Calculated properties

alpha-TiCl3 [R-3], sheet, 2 layers
functional: r2SCAN+D3(BJ)
remark: doubtful: the reference from which the result counts may be unsound
energy of cleavage: 0.08 J/m2

PtNi<sub>5</sub> (100) [Cmmm, orthorhombic], thickness t = 3.6 Å
functional: PBE
E<sub>vac</sub> − E<sub>F</sub>: 5.14 eV

Co3PdGeSi3 [R3], Sb substituting for Ge, 1 in 4
functional: AM05
N(E) within ~0.4 eV of E<sub>F</sub>: 0.405 states/eV per atom

Ta<sub>2</sub>Nb<sub>4</sub>C<sub>3</sub> [C2/m, monoclinic], neutral vacant niobium site (Va<sub>Nb</sub>) (site 2 of 2), 27-atom simulation cell, with respect to the elemental phases
functional: PBE
remark: doubtful: it includes the strain energy of another functional's geometry
E<sub>f</sub>: 4.84 eV

Cu<sub>5</sub>Ag<sub>3</sub> [I4/mmm, tetragonal]
functional: r2SCAN
ΔE<sub>f</sub>: 0.13 eV atom⁻¹

Zr<sub>2</sub>RuFeSe<sub>2</sub> [R3m, rhombohedral]
functional: PET-OMat-S (machine-learned potential)
frequency of the lowest Γ-point optical mode (negative values denote imaginary frequencies): 117.4 cm^-1

ordered Sn<sub>0.25</sub>Ge<sub>0.75</sub> (001) [C2/m, monoclinic], film thickness: 14.3 Å, termination: H
functional: PBEsol
E<sub>vac</sub> − E<sub>F</sub>: 4.15 eV

In<sub>4</sub>Al<sub>2</sub>P<sub>3</sub>Sb<sub>3</sub> [P3m1, trigonal]
functional: PBEsol
lattice constant a: 4.299 Å
c: 21.09 Å

Pb<sub>6</sub>S<sub>3</sub>SeTe<sub>2</sub> (100) [C2/m, monoclinic], thickness t = 19.8 Å
functional: HSE06
CBM depth below vacuum: 3.90 eV

Fe<sub>2</sub>Co<sub>5</sub> [C2/m, monoclinic]
functional: MACE-MPA-0 (machine-learned potential)
ΔE<sub>f</sub>: 0.03 eV atom⁻¹

MgNiH2 [P4/mmm], neutral Mg vacancy, under +1% of biaxial strain in the (001) plane (on the ordered crystal's own axes), 32-atom cell
functional: vdW-DF-cx
N(E) within ~0.4 eV of E<sub>F</sub>: 0.178 states/eV per atom

SrCaSi [Pnma], (001) surface, 9.1 Å film
functional: PBE
CBM depth below vacuum: 2.23 eV

GeSb<sub>2</sub>Te<sub>4</sub> (GST124) [R3m, rhombohedral], bismuth at the tellurium position (Bi<sub>Te</sub>) (next to 3 Sb), on 1 of 16 sublattice sites
functional: rev-vdW-DF2
calculated highest occupied to lowest unoccupied eigenvalue gap: 0.000 eV

NbSnSe2S2 [P2/m]
functional: LDA
remark: doubtful: it includes the strain energy of another functional's geometry
mixing energy relative to NbSnS<sub>4</sub> and NbSnSe<sub>4</sub> in the P2/m structure: -1.476 meV/atom

Ta<sub>3</sub>Pb [Pm-3n, cubic]
functional: PBEsol
lattice constant a: 5.309 Å

SrHfSb<sub>2</sub> [R-3m, rhombohedral], silicon at the antimony position (Si<sub>Sb</sub>), on 1 of 14 sublattice sites
functional: r2SCAN
lattice constant a: 4.271 Å
c: 22.60 Å
mean dopant-site bond length (CN = 6): 2.980 Å
relative change in mean atomic volume: -1.165 %

TiN (titanium nitride), indium at the titanium position (In<sub>Ti</sub>), on 1 of 16 sublattice sites
functional: r2SCAN
remark: doubtful: it includes the strain energy of another functional's geometry
substitution energy: 5.75 eV

TaWGe<sub>2</sub>Si<sub>2</sub> [Amm2, orthorhombic]
functional: PBEsol
ΔE<sub>f</sub>: -0.30 eV atom⁻¹

ilmenite magnesium metastannate
functional: PBE
remark: doubtful: it includes the strain energy of another functional's geometry
ΔE<sub>f</sub>: -1.95 eV atom⁻¹

BiSb<sub>3</sub>Se<sub>2</sub>Te<sub>4</sub> [Cm, monoclinic], neutral antimony-on-tellurium antisite defect (Sb<sub>Te</sub>) (site 1 of 4), 30-atom simulation cell, with respect to the elemental phases
functional: revPBE+D3(BJ)
remark: doubtful: it includes the strain energy of another functional's geometry
E<sub>f</sub>: 0.98 eV

InGa<sub>2</sub>Al<sub>2</sub>As<sub>5</sub> (11-20) [R3m, rhombohedral], thickness t = 8.1 Å
functional: LDA
remark: doubtful: it includes the strain energy of another functional's geometry
surface energy per unit area: 0.76 J/m2

FeMn [P4/mmm]
functional: PET-OMat-S (machine-learned potential)
volume per atom: 11.1 Å³/atom

Sb<sub>2</sub>Se<sub>3</sub> (antimony selenide) [Pnma, orthorhombic], isolated sheet, thickness of 2 layers
functional: r2SCAN+rVV10
valence band maximum below the vacuum level: 5.14 eV
experimental value: Sb2Se3 (orthorhombic, Pbnm setting, Pnma): ionisation energy 5.13 eV ((100) face, XPS valence band edge and secondary electron cut-off)

LaYRu<sub>6</sub>B<sub>4</sub> [P6/mmm, hexagonal]
functional: r2SCAN
ΔE<sub>f</sub>: -0.47 eV atom⁻¹